Calculated properties

compound; space group; method; result; experiment
rhombohedral perovskite CsGeI3; -; r2SCAN+rVV10, for one domain at 0 K; size of the longitudinal piezoelectric coefficient d along c 31.4 pC/N; -
rocksalt ScN; -; r²SCAN; energy of formation -2.18 eV/atom; formation enthalpy = -313.8 kJ/mol (cubic, 298 K)
Ag1 S1 Te1; No. 198; GGA-PBEsol; volume 22.8 Å³/atom; -
F7 K1 Sc2; No. 65; HSE; "electronic permittivity 2.17; lowest optical vibration at Γ 83 cm⁻¹; highest vibration at Γ, with the longitudinal shift 639 cm⁻¹"; -
Br1 H1 Li3 N1; No. 160; r²SCAN; energy of formation -0.94 eV/atom; -
As1 Nb1; No. 105; GGA-PBEsol; volume 17.1 Å³/atom; As1 Nb1 (I41md): volume = 17.39 Å³/atom (diffraction)
Li1 Lu1 Mg1 N2; No. 10; r²SCAN; volume 11.5 Å³/atom; -
Cs4 Mo1 O5; No. 79; r²SCAN; "density 5.04 g/cm³; energy above competing phases 21 meV/atom; cohesive energy 4.22 eV/atom"; -